Simulation summary

With GGA-PBE, we obtain for MnCoPdNi [Pmm2] a net magnetization of 1.57 μ_B/atom.

Calculations on Cu$_{\mathrm{i}}$ (q = 0) in 1T-HfSe$_{2}$ (supercell of 27 atoms) with GGA-PBE (remark: doubtful) yield a net magnetic moment of the simulation cell (spin only) of 0.270 μ_B and a maximum site-projected spin moment of 0.036 μ_B.

With GGA-PBE, we obtain for a 2D form of SnGeTe$_{4}$ (remark: doubtful: it includes the strain energy of another functional's geometry) a formation energy from the elements of 0.03 eV atom⁻¹.

With r²SCAN, we obtain for orthorhombic W$_{3}$MoS$_{8}$ [Pmm2] a computed maximum gap around the Fermi energy of 1.055 eV and a computed energy separation between the highest filled and lowest empty states of 1.055 eV. In experiments on Mo0.25W0.75S2 (alloy, P63/mmc), the optical gap is 1.9 eV (1 layer, reflectance contrast at room temperature).

Calculations on monoclinic GaAl (100) [C2/m] (18.9 Å thick film) with GGA-PBEsol yield a vacuum work function of 4.16 eV.

With HSE06, we obtain for triclinic Gd$_{4}$Lu$_{3}$ScO$_{12}$ [P$\bar{1}$] a net magnetization of 1.40 μ_B/atom.

With GGA-PBEsol, we obtain for the (10-10) surface of HfZrN2 [R-3m] (4.6 Å film) a density of electronic states g(E) within roughly 0.2 eV on either side of the Fermi level of 0.414 states/eV per atom.

Calculations on a 2D form of Zr$_{2}$Se$_{3}$S with GGA-PBE (remark: doubtful: the cell and its end members may not have kept one structure) yield a mixing energy relative to isostructural ZrS$_{2}$ and ZrSe$_{2}$ sheets of 1.491 meV per atom.